Computed values

When Au (Fm-3m) is measured, the volume is 16.88 Å³/atom (293 K, diffraction). With r²SCAN, we obtain for Au a cell volume per atom of 17.8 Å³ per atom.
With PET-MAD-S 1.6 (machine-learned potential), we obtain for Ag3Zn3Sn2 in Pmm2 (remark: doubtful: it relaxed to a cell whose proportions differ from the given one's by over 8%) a cell volume per atom of 18.4 Å³ per atom.
Calculations on GaSc3O6 in R-3 with r²SCAN yield a cell volume per atom of 11.6 Å³ per atom.
With vdW-DF-cx, we obtain for Mg3ZnO4 in No. 123 (uniaxially strained by -2.4% along [001]) a cell volume per atom of 9.6 Å³ per atom.
With PET-MAD-S 1.6 (machine-learned potential), we obtain for CdZn3S3Se in No. 6 ((001) in-plane biaxial strain of +1.5%) a cell volume per atom of 22.1 Å³ per atom.
Calculations on V4CN3 in No. 221 with SCAN yield a cell volume per atom of 8.7 Å³ per atom.
Calculations on LiZr2S4 in No. 12 ((100) in-plane biaxial strain of -1.2%) with PET-OMat-S (machine-learned potential) yield a cell volume per atom of 20.2 Å³ per atom.
Calculations on Zn3InPAs2 in No. 187 with RPBE yield a cell volume per atom of 22.8 Å³ per atom.
With PBEsol, we obtain for Mg6SSe3Te2 in No. 156 a cell volume per atom of 27.7 Å³ per atom.
Calculations on ZrTaC2 in P-3m1 with PBEsol yield a cell volume per atom of 11.8 Å³ per atom.
Calculations on Zr3SiO8 in No. 10 (10 GPa) with rigid-ion Morse (force field) yield a cell volume per atom of 11.3 Å³ per atom.
Calculations on Nb3Mo3Al2 in No. 155 with PBE yield a cell volume per atom of 16.5 Å³ per atom.
Calculations on PtNi3Al4 in No. 123 ((001) in-plane biaxial strain of +0.8%) with PBE yield a cell volume per atom of 12.8 Å³ per atom.
Calculations on MoNbN2 in P-6m2 (+0.8% uniaxial strain along [0001]) with PET-OMat-S (machine-learned potential) yield a cell volume per atom of 10.5 Å³ per atom.
With PBE+D3(BJ), we obtain for VSn2Se6 in No. 164 a cell volume per atom of 23.3 Å³ per atom.
In experiments on YPt3 (Pm-3m), the volume is 16.93 Å³/atom (diffraction). Calculations on L12 YPt3 in Pm-3m with r²SCAN+rVV10 yield a cell volume per atom of 17.1 Å³ per atom.
With PBE, we obtain for MgCd3Zn2S6 in No. 156 (uniaxially strained by +1.5% along [1-100]) a cell volume per atom of 23.6 Å³ per atom.
With LDA, we obtain for CaPt2P2 in No. 139 a cell volume per atom of 16.3 Å³ per atom.
With PBE, we obtain for SnPbZr2O6 in No. 25 (uniaxially strained by +1.5% along [010]) a cell volume per atom of 15.0 Å³ per atom.
With MACE-MPA-0 (machine-learned potential), we obtain for MgZn4S4Se in No. 160 a cell volume per atom of 21.5 Å³ per atom.
Calculations on HfVPtSe6 in P3m1 with PBE+D3(BJ) yield a cell volume per atom of 21.4 Å³ per atom.
Calculations on Mo4N3 in I4/mmm with LDA yield a cell volume per atom of 10.6 Å³ per atom.
With PBE+D3, we obtain for InAlO3 in No. 194 (1.5 GPa) a cell volume per atom of 11.2 Å³ per atom.
With PBEsol, we obtain for SnWO5 in No. 6 (uniaxially strained by -2.4% along [100]) a cell volume per atom of 13.4 Å³ per atom.
In experiments on ZrO2 (P42/nmc) at ambient pressure, the volume is 11.13 Å³/atom (diffraction). Calculations on ZrO2 in No. 137 (4 GPa) with PET-OMAD-S (machine-learned potential) yield a cell volume per atom of 10.8 Å³ per atom.
Calculations on PdPt2 in No. 194 with PBE yield a cell volume per atom of 15.8 Å³ per atom.
With PBEsol, we obtain for BaSrIrO4 in No. 107 ((001) in-plane biaxial strain of +1.6%) a cell volume per atom of 14.7 Å³ per atom.
When CuI (F-43m) at ambient pressure is measured, the volume is 29.08 Å³/atom (diffraction). With SCAN, we obtain for marshite (CuI) (2 GPa) a cell volume per atom of 26.2 Å³ per atom.
With PET-MAD-S 1.6 (machine-learned potential), we obtain for Mg2SnGeN4 in No. 7 (uniaxially strained by -1% along [001]) a cell volume per atom of 12.8 Å³ per atom.
Calculations on Pd2InP in No. 31 with r²SCAN yield a cell volume per atom of 16.9 Å³ per atom.
As measured, unstrained SiC (27-layer polytype, R3m) has a volume of 10.34 Å³/atom (diffraction). Calculations on SiC in No. 187 (uniaxially strained by +2% along [1-100]) with rev-vdW-DF2 yield a cell volume per atom of 14.0 Å³ per atom.
With GFN1-xTB (tight binding), we obtain for SnSi5C6 in No. 156 a cell volume per atom of 11.6 Å³ per atom.